1. Ta6In5 (P63/mmc), V_In⁰ defect (next to 9 Ta), 44 atoms/cell: DFT-PBE mean radial displacement of the defect's first coordination shell (positive outward) -0.080 Å, largest displacement magnitude among host-lattice atoms 0.139 Å
2. ordered Mo0.5W0.5S2 (P-6m2), W_Mo⁰ defect, 24 atoms/cell: PBE+D3(BJ) calculated largest spacing between adjacent energy levels near the Fermi level 0.813 eV, calculated energy gap between occupied and unoccupied states 0.813 eV; vs experiment: undoped Mo0.5W0.5S2 (alloy, P63/mmc): band gap = 1.4 eV (photoluminescence at ambient conditions)
3. (11-20) ordered Ga0.8Al0.2P0.4As0.6 surface (R3m), 3.9 Å thin film: DFT-PBEsol avg. NN distance r_NN 2.339 Å, film thickness t from the outermost nuclear positions 2.586 Å, min. internuclear distance 2.285 Å
4. ordered In0.625Ga0.375Se0.625S0.375 (P1), V_Ga⁰ defect (site 1 of 3), 32 atoms/cell: MS2 (remark: doubtful: the moment doesn't fit the electron count, so bands are partly filled on this k-mesh) total spin magnetic moment of the cell 0.556 μB, highest spin moment of any atom 0.041 μB
5. Ge2SiN4 (P21/m), Bi_Ge defect (site 2 of 2), substitution level 1/8: DFT-PBEsol (remark: doubtful) ΔE_sub 5.23 eV
6. ordered SnPI0.5Br0.5 (Cm): DFT-PBEsol CBM effective mass 0.34 m₀
7. (010) ordered Cd0.5Zn0.5O surface (Pmc21), 12.0 Å thin film: DFT-PBEsol EA 5.19 eV
8. ordered Sn0.5Si4.5C (Cm), H_i⁰ defect, 36 atoms/cell: DFT-PBEsol DOS within ~0.4 eV of E_F 0.154 states/eV per atom
9. Pb5Sn2S4Se3 (C2): DFT-PBEsol unit-cell edge length a 7.280 Å, b lattice parameter 29.42 Å, lattice constant c 4.198 Å
10. marcasite-type ruthenium diantimonide (Pnnm), Sb_i⁰ defect, 24 atoms/cell: DFT-PBE largest displacement magnitude among host-lattice atoms 1.186 Å
11. LiH (I4/mmm), Zn substituting for Li, under -1% of biaxial strain in the (001) plane, 1 in 27: DFT-PBEsol unit-cell edge length a 2.787 Å, lattice constant c 4.070 Å, ⟨d⟩ from the doped site to its 6 NNs 1.867 Å, ΔV_atom/V_atom 1.094 %
12. BP (boron monophosphide) (P63/mmc), 2D slab, 2-layer stack: DFT-HSE06 (remark: doubtful: the k-points may have missed a band edge, or a crossing of bands) calculated band gap E_g 0.84 eV; vs experiment: bulk BP (zinc blende, F-43m): band gap = 2.0 eV